magnesium germanium nitride (MgGeN2) (P3m1) | DFT-PBEsol (remark: without LO-TO splitting) | highest phonon wavenumber at q = 0 (without LO–TO splitting) 832 cm^-1
HgZnCu4Si2Se8 (C2) | PET-OMAD-S (machine-learned potential) | mean atomic volume 21.4 Å^3/atom
Ta2ZrC3 (P-3m1), neutral Ta monovacancy, 24-atom simulation cell | DFT (r2SCAN) | DOS within ~0.4 eV of EF 0.228 states/eV per atom
PbTi3 (P6_3/mmc) | DFT-PBEsol | formation enthalpy -0.12 eV per atom
cubic perovskite barium stannate, Nb atom occupying a Sn lattice site, sublattice concentration 1/8 | DFT-PBE | calculated width of the largest electronic gap close to EF 1.075 eV | calculated occupied-unoccupied gap 0.000 eV; vs experiment: undoped BaSnO3 (cubic perovskite, Pm-3m): band gap 2.95 eV (single crystal, optical transmission)
ordered TaW0.5Mo1.5 (Amm2) | DFT-PBE | length of lattice vector a 3.206 Å | unit cell dimension b 4.589 Å | unit cell dimension c 13.51 Å | crystal density 13.94 g cm⁻³ | average nearest-neighbor distance 2.733 Å | minimum interatomic distance 2.701 Å
ordered Hf0.5Ti1.5N (Amm2), (010) surface plane, film 13.9 angstroms in thickness | DFT (r2SCAN) | work function 3.61 eV
Ag10SbPS8 (Cm), neutral Cu interstitial, 40-atom simulation cell | PW91 | M_tot per cell 0.929 Bohr magnetons | maximum local spin moment 0.310 Bohr magnetons